Computed values

According to r²SCAN+rVV10, orthorhombic Au$_{5}$Al$_{3}$ [No. 65] has a N(E) within ~0.2 eV of E$_{F}$ of 0.219 states/eV per atom.

At the r²SCAN level, tetragonal HfRu$_{4}$Zn$_{2}$Ge [No. 123] shows a cell length a of 4.303 Å, a lattice constant c of 6.147 Å, a density ρ of 11.47 g/cm3 and a mean nearest-neighbor separation of 2.613 Å.

According to HSE, B19 MoPt has a N(E) within ~0.2 eV of E$_{F}$ of 0.419 states/eV per atom and a mean Fermi velocity ⟨v$_{F}$⟩ of 5.556 10⁵ m/s.

According to r²SCAN, cubic Ru$_{2}$FeAl [No. 225] (up-up-down-down spin configuration) (remark: doubtful) has an energy difference E − E(ferromagnetic start) of 119.2 meV per Fe atom.

At the HSE level, monoclinic LuHfZr$_{2}$N$_{4}$ [No. 10] shows a calculated bandgap energy of 0.00 eV.

At the HSE level, SrPbF6 [R-3] shows a calculated min. direct gap of 5.982 eV.

At the GGA-PBEsol level, LaCrH6 [R-3m] (remark: not the ground state) shows a lowest Γ-point phonon frequency excluding acoustic modes (imaginary reported as negative) of 70.63 1/cm.

At the MS-B86bl level, CrPd₆Rh [#123] (remark: not the ground state; doubtful) shows a net magnetization of 0.17 μB/atom.

At the HSE level, orthorhombic Sr$_{4}$In$_{2}$Ag$_{6}$Sn$_{3}$Ge$_{5}$ [No. 42] shows a mean atomic volume of 23.9 Å^3/atom.

At the SevenNet-l3i5 (machine-learned potential) level, monoclinic PbTiAs$_{2}$O$_{8}$ [No. 12] (ε$_{biax}$ = +4.5% in the (010) plane) shows a mean atomic volume of 15.8 Å^3/atom.

At the HSE level, wolframite-type nickel(II) molybdate [No. 13] shows a mean atomic volume of 10.6 Å^3/atom.

At the r²SCAN level, orthorhombic K$_{4}$Au$_{2}$PBi [No. 38] (-2% [100] uniaxial strain) shows a calculated bandgap energy of 1.23 eV.

According to r²SCAN, orthorhombic Al$_{4}$PAsSb$_{2}$ [No. 38] (external pressure of 1 GPa) has an elastic-constant Debye temperature T$_{D}$ of 364.9 K.

In the lab, VPO5 (Pnma) shows a volume of 11.87 Å³/atom (diffraction). At the r²SCAN level, tetragonal oxovanadium(V) phosphate [No. 129] (starting from the P4/nmm structure) shows a mean atomic volume of 11.6 Å^3/atom.

According to GGA-PBEsol, monoclinic Ta$_{4}$Ru$_{5}$Ag [No. 12] has a bulk modulus K of 252 GPa.

According to PBEsol+SOC, trigonal IrNi$_{3}$Ag$_{6}$Al$_{2}$ [No. 156] has a calculated bandgap energy of 0.00 eV.

According to HSE, cubic perovskite potassium metaniobate (external pressure of 16 GPa) (remark: doubtful) has a direction-averaged hole mass m$_{h}$ (harmonic mean) of 1.305 m_0.

At the HSE level, monoclinic MgHg$_{2}$STe$_{2}$ [No. 8] (external pressure of 1 GPa) shows a d$_{max}$ from Mg to its first coordination shell of 2.415 Å and a ΔV/V$_{0}$ of -2.158 %.

At the evGW@r²SCAN level, orthorhombic Mo$_{2}$VReTe$_{8}$ [No. 44] (+2% biaxial strain parallel to (010), zero out-of-plane strain) shows a calculated bandgap energy of 0.70 eV.

According to HSE, Y3GaO6 [Cmc21] (+2% biaxial strain in the (001) plane, other dimensions held) has an average electron effective mass of 0.44 m_0.

At the vdW-DF2 level, rhombohedral NaCdI$_{3}$ [No. 148] (ε$_{biax}$ = -1% in the (0001) plane) shows an average electron effective mass of 0.25 m_0.

According to GGA-PBEsol, tetragonal ZrNbSi$_{2}$Bi$_{2}$ [No. 99] has a ΔH$_{f}$ of -0.39 eV per atom.

According to MACE-MPA-0 (machine-learned potential), tetragonal Ta$_{2}$Cr [No. 139] has a C$_{44}$ of 78.00 GPa, a Poisson's ratio (Hill) of 0.342, a longitudinal wave velocity of the polycrystalline aggregate of 5.019 km/s, an isotropic aggregate V$_{S}$ of 2.462 km/s and an elastic-constant Debye temperature T$_{D}$ of 326.5 K.

At the LDA level, rhombohedral In$_{3}$Te$_{2}$ [No. 166] (external pressure of 2 GPa) shows a N(E) within ~0.2 eV of E$_{F}$ of 0.334 states/eV per atom.